PBE predicts that GaAlNP (P3m1) (biaxially strained by -0.8% in the (0001) plane) has a volume of 15.5 Å³ per atom.
PET-OMat-S (machine-learned potential) gives CoNiRu (Imm2) a volume of 11.6 Å³ per atom.
LDA gives Ca2TiSnO6 (P4/mmm) a volume of 11.9 Å³ per atom.
LDA predicts that ordered Hg0.5Cd0.5Se0.5Te0.5 (Pmm2) has a volume of 30.2 Å³ per atom.
PET-OMat-S (machine-learned potential) predicts that Fe5Ni (Cmmm) (biaxially strained by -0.75% in the (001) plane) has a volume of 11.5 Å³ per atom.
PBEsol gives ordered Sn0.3Si0.7 (R3m) (biaxially strained by -2% in the (0001) plane) a volume of 23.3 Å³ per atom.
MACE-MPA-0 (machine-learned potential) gives Mn2FePtNi12 (Pmmm) a volume of 11.6 Å³ per atom.
r2SCAN gives ordered CdSnS1.5Te0.5 (Pmmm) a volume of 24.3 Å³ per atom.
PET-OMat-S (machine-learned potential) predicts that GeTaCSn (P3m1) has a volume of 19.9 Å³ per atom.
r2SCAN predicts that MgS (P3m1) (-1% biaxial strain in the (0001) plane) has a volume of 22.4 Å³ per atom. Experimentally, unstrained MgS (Fm-3m) has a volume of 17.61 Å³/atom (diffraction).
PET-OMAD-S (machine-learned potential) gives HfSnO4 (I41/a) (at p = 12 GPa) a volume of 10.6 Å³ per atom.
PBEsol predicts that ordered HgBr0.5I0.5 (I4mm) has a volume of 32.1 Å³ per atom.
PET-OMAD-S (machine-learned potential) gives Mo3P (I-42m) (+1% biaxial strain in the (001) plane) a volume of 14.4 Å³ per atom. As measured, unstrained Mo3P (I-42m) has a volume of 14.46 Å³/atom (173 K, diffraction).
MACE-MPA-0+D3(BJ) (machine-learned potential) predicts that NaHSO4 (P21/c) has a volume of 11.9 Å³ per atom.
rev-vdW-DF2 predicts that GaB7N8 (Imm2) has a volume of 9.8 Å³ per atom.
LAK predicts that TiNiSi2 (P4/mmm) has a volume of 12.8 Å³ per atom.